{"formula": "Pt3PdGeSi3", "sg": "#6", "xc": "r2SCAN", "ΔE_f [eV per atom]": -0.61}
{"formula": "ordered SnS0.75Se1.25", "sg": "#8", "case": "+1% (100) biaxial strain", "xc": "PBE+D3(BJ)", "a [Å]": 24.43, "b [Å]": 3.817, "lattice parameter c [Å]": 6.598, "ρ [g/cm³]": 5.406, "mean distance to the closest neighbouring atom [Å]": 2.657, "shortest Sn–neighbor distance in the first coordination shell [Å]": 2.601}
{"formula": "Ca3Mg3Gd2", "sg": "R-3m", "xc": "PET-OMat-S (machine-learned potential)", "G_Hill [GPa]": 12.02, "modulus of elasticity (Hill average) [GPa]": 31.32, "elastic constant C11 [GPa]": 49.87, "elastic constant C12 [GPa]": 20.82, "elastic constant C13 [GPa]": 10.28, "elastic constant C33 [GPa]": 55.76}
{"formula": "NbTe2 (niobium ditelluride)", "case": "two-dimensional structure", "xc": "PBE", "D(E) averaged from about 0.2 eV below to about 0.2 eV above E_F [states/eV per atom]": 0.764}
{"formula": "SiO2 (silica)", "sg": "#180", "case": "-1.2% (10-10) biaxial strain", "lab value": "SiO2 (amorphous): electron mass 0.5 m_e (film, tunnelling effective mass, thermally grown thin oxide, Fowler-Nordheim tunnelling)", "xc": "PBEsol", "conduction-band effective mass [mₑ]": 0.52}
{"formula": "ZrCl (zirconium monochloride)", "case": "two-dimensional structure, +0.8% equibiaxial in-plane strain", "xc": "r2SCAN", "remark": "without LO-TO splitting", "top zone-centre optical mode [cm⁻¹]": 302}
{"formula": "Tm2Co15Al2", "sg": "R-3m", "xc": "PBE", "a [Å]": 8.288, "lattice parameter c [Å]": 12.19}
{"formula": "TiPtSi", "sg": "Pnma", "lab value": "a = 6.336, b = 3.802, c = 7.337 Å (powder XRD, on the paper's own axes)", "xc": "PBEsol", "a [Å]": 6.302, "b [Å]": 3.780, "lattice parameter c [Å]": 7.325, "ρ [g/cm³]": 10.32, "mean distance to the closest neighbouring atom [Å]": 2.462, "shortest Si–neighbor distance in the first coordination shell [Å]": 2.382}